| Compound | Space group | Theory | Remark | Result | experiment |
|---|---|---|---|---|---|
| RbH₂PO₃ | P1 | HSE06 | - | net magnetic moment μ 0.00 Bohr magnetons per atom | - |
| NaZrSe2 | R-3m | r2SCAN+rVV10 | - | charge-current spin polarization Pj (majority spin positive) 0.0 %; RMS Fermi velocity vF,rms 5.37 10⁵ m/s; minimum plasma energy ħω_p over all directions 1.27 eV; ρλ product 19.3 10⁻¹⁶ Ω m²; best-axis ρλ product 13.4 10⁻¹⁶ Ω m²; resistivity times electron mean free path along the axis where the product is largest 160.6 10⁻¹⁶ Ω m² | - |
| Hf4SbTe3 | P-6m2 | rev-vdW-DF2 | - | mass density 10.81 g cm⁻³; N(EF) 0.425 per eV per atom | - |
| KY(CO₃)F₂ | R3m | r2SCAN | - | net magnetic moment μ 0.00 Bohr magnetons per atom | - |
| Mg(N₃)₂ | Pnnm | r2SCAN | without LO-TO splitting | top zone-centre optical mode 2316 1/cm | - |
| BiSeI | Pnma | r2SCAN+rVV10 | - | mass density 6.95 g cm⁻³; formation energy with respect to competing phases -20 meV per atom; cohesive energy (E_coh) 2.73 eV/atom | density 7.16 g/cm³ (298 K, X-ray) |
| Sc₃Se₃S | P6₃/m | a learned potential, on a structure that the potential relaxed and DFT didn't | - | volume of the MLFF-optimized structure without DFT optimization 24.87 A^3/atom; ΔEf with both energy and relaxation from an ML potential instead of DFT -1.923 eV/atom; ML-potential decomposition energy (negative if stable, structure relaxed by the potential and not by DFT) 84 meV per atom | - |
| HfVSi | P4/nmm | PBEsol with the coupling to phonons | - | linear specific heat coefficient 3.71 mJ/(mol K²) | - |
| Ca6GeN2Se | Cmmm | r2SCAN | - | net magnetic moment μ 0.00 Bohr magnetons per atom | - |
| La₅Cu₄P₄O₄Cl₂ | I4/mmm | r2SCAN | - | shear modulus μ 44 GPa; modulus of elasticity in tension 112 GPa | - |
| Ac₄Bi₃Po | R3̄m | r2SCAN+rVV10 | - | atomic volume 40.3 A^3/atom | - |
| Mg3SbI3 | Pm-3m | r2SCAN+rVV10, averaged at 300 K | - | avg. mh* 0.58 m0 | - |
| KSrSb₂O₆ | Fm3̄m | r2SCAN, from the optical spectrum | - | Drude plasma frequency 4.15 eV | - |
| BaPt₂Al₂ | I4/mmm | r2SCAN, for the best-conducting or the mean polarisation | - | Epl of the lowest plasmon mode (best-conducting or average polarization) 12.33 eV | - |
| LiICl6 | R-3 | LDA | - | attenuation length at a wavelength of 30.4 nm from time-dependent DFT 310.4 nm; attenuation length at a wavelength of 58.4 nm from time-dependent DFT 11.3 nm; R(30.4 nm) from TDDFT 0.29 %; R(58.4 nm) from TDDFT 9.9 %; attenuation length at λ = 30.4 nm normalized to its value at λ = 58.4 nm 27.6 | - |
| cation-ordered rocksalt Li₃NbO₄ | - | PBE0 | - | atomic volume 9.2 A^3/atom | volume 9.30 Å³/atom (295 K, diffraction) |